NbRh2Al (P4/mmm) / DFT (LDA) / volume: 14.0 Å³/atom
ordered Ge0.4Sn0.6S0.8Se1.2 (P3m1) / BEEF-vdW / volume: 26.4 Å³/atom
BaCa2Sb2 (P-3m1) / hybrid DFT (HSE06) / calculated smallest direct gap: 2.173 eV
Ba2SrH3O3Br3 (R3) / DFT-PBEsol / static dielectric constant: 10.0
TiCo4Cu3 (I4/mmm) / PET-OMat-S (machine-learned potential) / lowest optical phonon at the zone centre (negative if imaginary): 138.3 cm⁻¹
Sc2MgO4 (R3m) / hybrid DFT (HSE06) / volume: 12.2 Å³/atom
CuRh3 (I4/mmm) / DFT-PBEsol / formation energy: 0.05 eV/atom
MnHfH6 (R-3m) / hybrid DFT (HSE06) / density of states within about 0.2 eV of the Fermi level: 0.049 states/eV per atom / spin polarisation near the Fermi level: -92.51 % / largest spin moment on one atom: 0.940 μB
ordered Ta0.5Nb0.5W0.5Mo0.5 (I4/mmm), -1.5% biaxial strain in the (001) plane / hybrid DFT (HSE06) / calculated band gap: 0.00 eV
Ni3Sn (I4/mmm) / DFT-PBEsol / resistivity times mean free path, ρλ (in the basal plane): 12.69 10⁻¹⁶ Ω m² / resistivity times mean free path, ρλ (along c): 6.043 10⁻¹⁶ Ω m² / energy relative to the Pm-3m structure: 24.49 meV/atom
Hf4CuC2S (P-6m2) / optB88-vdW / formation energy: -1.00 eV/atom
CsRb2At3 (P-3m1), -0.5% biaxial strain in the (0001) plane / DFT-PBEsol / calculated band gap: 3.00 eV
V2In (I4/mmm) / PET-MAD-S 1.6 (machine-learned potential) / formation energy: 0.02 eV/atom
Li2SbTe (Amm2) / hybrid DFT (HSE06) / formation energy: -0.49 eV/atom
BaPtAu4 (Cmmm), at 1 GPa / DFT-PBEsol / volume: 20.6 Å³/atom
Zn3S2Te (P3m1), -1.5% biaxial strain in the (0001) plane / DFT-PBEsol (remark: doubtful: the gap is so narrow that the bands may be crossed or inverted) / calculated band gap: 0.13 eV
HgBe4S5 (I-4m2) / hybrid DFT (HSE06) (remark: without LO-TO splitting) / highest zone-center phonon frequency: 647 cm-1
Li2TlBiO4 (I-42m) / MACE-MPA-0 (machine-learned potential) / lowest optical phonon at the zone centre (negative if imaginary): 72.40 cm⁻¹
LaHfN2 (R-3m) / DFT (r2SCAN) / resistivity times mean free path, ρλ (in the basal plane): 12.32 10⁻¹⁶ Ω m² / resistivity times mean free path, ρλ (along c): 18.04 10⁻¹⁶ Ω m²
Sr2GaNbO6 (I4/m) / hybrid DFT (HSE06) / calculated band gap: 5.05 eV; vs measured: band gap 3.8 eV (powder, diffuse reflectance)
magnesium boron nitride (P4/mmm), +3% biaxial strain in the (001) plane / MACE-MPA-0 (machine-learned potential) / energy relative to the unstrained cell: 11.71 meV/atom / mean in-plane stress, positive in tension: 5.585 GPa
tetradymite (Bi2Te2S) / vdW-DF-C09 / lowest optical phonon at the zone centre (negative if imaginary): 46.39 cm⁻¹
CaSrSi (F-43m) / PBEsol+D3(BJ)+SOC / hole mass (harmonic mean over directions): 0.560 m_e
TlSbF4 (C2), -2% biaxial strain in the (001) plane / HISS / lowest optical phonon at the zone centre (negative if imaginary): 40.24 cm⁻¹
C4SiGe5 (Cm) / GFN1-xTB (tight binding) / lowest optical phonon at the zone centre (negative if imaginary): 54.47 cm⁻¹
Fe2TaGe (Fm-3m) / RPA@PBEsol (remark: doubtful: it includes the strain energy of another functional's geometry) / formation energy: -0.18 eV/atom
Fe2CoNiPd4P4 (I-42m), +6.75% shear strain between [100] and [001] / WC / density of states within about 0.4 eV of the Fermi level: 0.384 states/eV per atom
Y2ZrP3 (I4/mmm) / hybrid DFT (HSE06) / bulk modulus: 107 GPa
ordered SrSe0.8Te0.2 (Immm), +1.2% uniaxial strain along [001] / BEEF-vdW / volume: 33.5 Å³/atom
Ca3Sn2PbTe6 (C2/m), +0.5% biaxial strain in the (001) plane / hybrid DFT (HSE06) / volume: 33.0 Å³/atom
fluorite-type barium fluoride, +1.6% biaxial strain in the (110) plane, other dimensions held / DFT (r2SCAN) / calculated band gap: 7.27 eV; vs measured: unstrained BaF2 (fluorite, Fm-3m): band gap 10.59 eV (low temperature)
ordered Sn0.25Si0.25Ge0.5 (R3m) / HSE12 (remark: doubtful) / calculated band gap: 0.46 eV